Simulation summary

* Ge<sub>2</sub>Ni<sub>2</sub>Ru<sub>5</sub>Si<sub>2</sub> in P3m1, #156: MACE-MPA-0 (machine-learned potential) (remark: without LO-TO splitting) highest optical phonon frequency at Γ 320 1/cm
* Pb4Sn3S7 in Imm2, -4.5% uniaxial strain along [100], other dimensions held: HSE12 strain energy 16.27 meV/atom, stress along the uniaxial loading direction (positive for tension) -4.439 GPa
* Nb<sub>2</sub>PdTe<sub>6</sub> in C2/m, #12, -1.5% [010] uniaxial strain: rVV10 volume 28.0 Å3/atom
* C<sub>6</sub>H<sub>6</sub>N<sub>2</sub>O<sub>2</sub> in Pna2<sub>1</sub>, #33: GLLB-SC electron band mass 3.96 m_e
* Co<sub>5</sub>Ta in Cmmm, #65, antiferromagnetic order between adjacent (100) planes: DFT-PBEsol net spin moment 0.00 μ_B/atom
* MnO<sub>6</sub>Sc<sub>2</sub>Zr in R3, #146: PET-OMat-S (machine-learned potential) polycrystalline shear modulus in the Voigt-Reuss-Hill approximation 66.11 GPa, aggregate Young's modulus Y (VRH) 173.9 GPa, elastic constant C<sub>11</sub> 273.7 GPa, elastic constant C<sub>12</sub> 141.9 GPa, elastic constant C<sub>13</sub> 98.49 GPa, elastic constant C<sub>33</sub> 211.4 GPa
* Te in Pm-3m: DFT (LDA) volume 31.3 Å3/atom; vs expt.: Te (P3121): volume 34.00 Å³/atom (diffraction)
* Li4SnSiS6 in P1, +4.5% uniaxial strain along [100], other dimensions held: DFT-PBEsol absorption edge at α = 10 μm⁻¹ 2.580 eV, spectral reflectance at 589 nm 19.93 %, optical constant n at 589 nm 2.613, extinction coefficient k at 589 nm 0.001, optical constant n at 193 nm 2.132, extinction coefficient k at 193 nm 1.419
* Ga<sub>3</sub>InN<sub>3</sub>Sb in Cm, #8, under biaxial strain of -1.2% in the (001) plane: SevenNet-l3i5 (machine-learned potential) volume 18.9 Å3/atom
* PtYb in Pm-3m, #221: PET-OMat-S (machine-learned potential) volume 20.2 Å3/atom; vs expt.: PtYb (Pnma): volume 20.63 Å³/atom (diffraction)
* AlB<sub>2</sub>Fe<sub>2</sub> MAB phase: MS-PBEl net spin moment 0.58 μ_B/atom; vs expt.: saturation moment per atom 0.48 μB (2 K, saturation magnetisation)
* AgAu<sub>4</sub>Ca<sub>2</sub>In<sub>6</sub>Y<sub>4</sub>Zn in Imm2, #44: DFT-HSE06 E<sub>form</sub> -0.71 eV atom⁻¹
* AuRh<sub>7</sub> in Fm-3m, #225: DFT-HSE06 (remark: without LO-TO splitting) highest optical phonon frequency at Γ 242 1/cm
* Ru<sub>3</sub>V<sub>5</sub> in P4/mmm, #123, under biaxial strain of +1.5% in the (001) plane: DFT-r2SCAN electronic density of states near the Fermi level (within about 0.2 eV) 1.075 states/eV per atom, strain energy 8.242 meV/atom, direction-averaged in-plane stress σ<sub>ip</sub> (positive for tension) 6.695 GPa
* Ir<sub>5</sub>Ti in F-43m, #216: SevenNet-l3i5 (machine-learned potential) wavenumber of the lowest-lying optical phonon at the Brillouin zone centre (negative if imaginary) -127.6 1/cm
* AgCu<sub>4</sub>Nb in F-43m, #216: DFT-HSE06 K<sub>0</sub> 149 GPa
* Cr3Pt4 in I4/mmm, on the lattice of Cr3Rh4: DFT-r2SCAN mean nearest-neighbour distance 2.542 Å, mean Pt-site bond distance (CN = 12) 2.670 Å
* LiNbRuSi in F-43m, #216: GAM polycrystalline shear modulus in the Voigt-Reuss-Hill approximation 107.1 GPa, aggregate Young's modulus Y (VRH) 272.6 GPa, elastic constant C<sub>11</sub> 288.5 GPa, elastic constant C<sub>12</sub> 155.8 GPa, elastic constant C<sub>44</sub> 147.6 GPa
* AgAuBi8 in C222: DFT-r2SCAN (remark: doubtful) spectral reflectance at 589 nm 67.26 %, extinction coefficient k at 589 nm 4.357
* scheelite strontium tungstate in I4<sub>1</sub>/a, #88: DFT-r2SCAN theoretical direct gap E<sub>g</sub>,dir 4.846 eV
* Cu<sub>2</sub>GeSTe<sub>3</sub>Zn in Amm2, #38, at p = 6 GPa: WC electronic density of states near the Fermi level (within about 0.4 eV) 0.297 states/eV per atom
* In<sub>3</sub>NiPt in P2/m, #10: mBEEF (remark: doubtful: it includes the strain energy of another functional's geometry) E<sub>form</sub> -0.39 eV atom⁻¹
* HfMoSn2Se8 in C2/m, under biaxial strain of -2.25% in the (010) plane: rev-vdW-DF2 net spin moment 0.02 μ_B/atom
* NiSc<sub>3</sub> in Cmcm, #63, under biaxial strain of -1.5% in the (001) plane: MACE-MPA-0 (machine-learned potential) volume 20.3 Å3/atom
* Pb<sub>3</sub>Se<sub>4</sub>Sn in C2/m, #12: DFT-HSE06 theoretical direct gap E<sub>g</sub>,dir 0.482 eV
* CaNi<sub>3</sub>O<sub>4</sub> in Pm-3n, #223: DFT-PBEsol theoretical VBM–CBM gap 0.00 eV
* Fe<sub>3</sub>Hf<sub>4</sub>Zn in P4/mmm, #123: DFT-r2SCAN volume 15.8 Å3/atom
* Al<sub>4</sub>As<sub>3</sub>BSb<sub>2</sub> in Cm, #8: DFT-HSE06 theoretical direct gap E<sub>g</sub>,dir 1.330 eV
* Au<sub>8</sub>Mg in I4/mmm, #139: MACE-MPA-0 (machine-learned potential) E<sub>form</sub> -0.18 eV atom⁻¹
* TlF in Fm-3m: DFT-PBEsol volume 21.0 Å3/atom; vs expt.: TlF (Pma2): volume 20.52 Å³/atom (diffraction)
* Cu<sub>2</sub>InRhSc<sub>4</sub> in R-3m, #166, at p = 4 GPa: DFT-r2SCAN a 4.639 Å, c-axis lattice parameter 22.75 Å, theoretical density 6.164 g/cm^3, mean nearest-neighbour distance 2.742 Å, shortest bond length from Rh to its first coordination sphere 2.644 Å, longest Rh bond length in the first coordination shell 2.796 Å
* AlInBi4Se8 in P2/m: DFT-r2SCAN a 7.572 Å, lattice constant b 3.853 Å, c-axis lattice parameter 13.24 Å, theoretical density 6.923 g/cm^3, mean nearest-neighbour distance 2.709 Å, conventional-cell β 91.71 °